Task: estimate the r²SCAN result for tetragonal Os5Sn2Si [I4/mmm, No. 139].
Answer: mean atomic volume 15.4 Å3/atom

Task: estimate the rVV10 result for triclinic C7H6N4Te3 [P-1, No. 2].
Answer: mean atomic volume 14.4 Å3/atom

Q: What does MEAM (force field) give for Cr3FeCo4 [I4/mmm] (+3% biaxial strain in the (001) plane) (remark: doubtful: it relaxed to a cell whose proportions differ from the given one's by over 8%)?
A: The mean atomic volume is 11.3 Å3/atom.

Task: estimate the HSE result for MgCd6S7 [R3m] (-0.75% biaxial strain in the (0001) plane).
Answer: mean atomic volume 24.9 Å3/atom

Q: What does r²SCAN give for monoclinic Rh4Ni3 [Cm, No. 8] (at a pressure of 7.5 GPa)?
A: The mean atomic volume is 12.2 Å3/atom.

Task: estimate the r²SCAN result for cubic La3Au3Bi4 [I-43d, No. 220].
Answer: mean atomic volume 28.1 Å3/atom

Task: estimate the HSE result for BaAu5 [P6/mmm].
Answer: mean atomic volume 23.5 Å3/atom
Experiment gives BaAu5 (P6/mmm) a volume of 21.23 Å³/atom (diffraction).

Q: What does r²SCAN give for hexagonal AuCu2Sn3 [P6_3/mmc, No. 194]?
A: The mean atomic volume is 20.0 Å3/atom.

Q: What does PET-MAD-S 1.6 (machine-learned potential) give for tetragonal SrB2S4 [I4/m, No. 87]?
A: The mean atomic volume is 19.6 Å3/atom.
Experiment gives SrB2S4 (R-3) a volume of 21.93 Å³/atom (diffraction).

Task: estimate the PET-OMAD-S (machine-learned potential) result for trigonal In2Al4P5Sb [P3m1, No. 156].
Answer: mean atomic volume 23.3 Å3/atom

Q: What does GGA-PBEsol give for tetragonal ScHfRuIn [P4mm, No. 99]?
A: The mean atomic volume is 18.8 Å3/atom.

Q: What does LDA give for hexagonal NaBeAs [P6_3/mmc, No. 194]?
A: The mean atomic volume is 17.7 Å3/atom.
In experiments on it, the volume is 18.85 Å³/atom (diffraction).

Task: estimate the SevenNet-l3i5 (machine-learned potential) result for trigonal GaB5P6 [P3m1, No. 156] ((10-10) biaxial strain, ε = -1.5%).
Answer: mean atomic volume 12.6 Å3/atom

Task: estimate the HISS result for rhombohedral Sc4AgNi2Cd [R-3m, No. 166].
Answer: mean atomic volume 18.4 Å3/atom

Task: estimate the BEEF-vdW result for tetragonal RuPt3 [P4/nmm, No. 129] (at a pressure of 10 GPa).
Answer: mean atomic volume 14.8 Å3/atom

Task: estimate the SevenNet-0 (machine-learned potential) result for Mn5Co [Amm2].
Answer: mean atomic volume 10.9 Å3/atom

Task: estimate the r²SCAN result for tetragonal Mn14VCo [P4/mmm, No. 123].
Answer: mean atomic volume 10.6 Å3/atom

Task: estimate the vdW-DF-cx result for monoclinic Au4Ag2Bi3 [C2/m, No. 12].
Answer: mean atomic volume 21.8 Å3/atom

Task: estimate the HSE06+D3 result for monoclinic C4H10N4Se2 [P2_1/c, No. 14].
Answer: mean atomic volume 10.5 Å3/atom

Task: estimate the r²SCAN result for monoclinic ordered Co3Al2.5Ga1.5 [Pm, No. 6] (Pm ordering, 58% unlike pairs).
Answer: mean atomic volume 12.7 Å3/atom

Q: What does PET-OMat-S (machine-learned potential) give for LuAu2 [P6/mmm]?
A: The mean atomic volume is 21.1 Å3/atom.

Task: estimate the HSE result for tetragonal RbAgHgTe2 [I-4m2, No. 119].
Answer: mean atomic volume 33.2 Å3/atom

Q: What does PBE0 give for orthorhombic Sc2S2Se [Immm, No. 71]?
A: The mean atomic volume is 22.8 Å3/atom.

Q: What does LDA give for Pb2WTiO6 [C2/m]?
A: The mean atomic volume is 12.1 Å3/atom.